DFT results

When ordered Mg₂Sn₀.₅Ge₀.₅ (space group P4/mmm) is calculated with DFT-LDA, the volume per atom is 22.6 Å³/atom.
We ran PET-OMAD-S (machine-learned potential) on the scandium silver selenide ScAgSe₂ (space group P3̄m1) and found that its volume per atom is 20.8 Å³/atom.
When YHg (space group Pm-3m) is calculated with DFT-LDA, the volume per atom is 23.9 Å³/atom. Experimentally, it has a volume of 24.96 Å³/atom (diffraction).
We ran DFT (PBEsol) on B2 PdCu and found that its volume per atom is 13.0 Å³/atom. In the lab, it shows a volume of 13.34 Å³/atom (diffraction).
When fcc Ti is calculated with DFT-LDA, the volume per atom is 16.0 Å³/atom. When Ti (P63/mmc) is measured, the volume is 17.66 Å³/atom (diffraction).
We ran PET-OMAD-S (machine-learned potential) on LuAuSn (space group F-43m) and found that its volume per atom is 23.6 Å³/atom. When it is measured, the volume is 23.58 Å³/atom (diffraction).
We ran PET-OMat-S (machine-learned potential) on antifluorite Li₂S (space group Fm3̄m) and found that its volume per atom is 15.4 Å³/atom. As measured, it has a volume of 15.62 Å³/atom (diffraction).
We ran DFT (PBEsol) on zincblende BeSe (space group F4̄3m) and found that its volume per atom is 16.9 Å³/atom.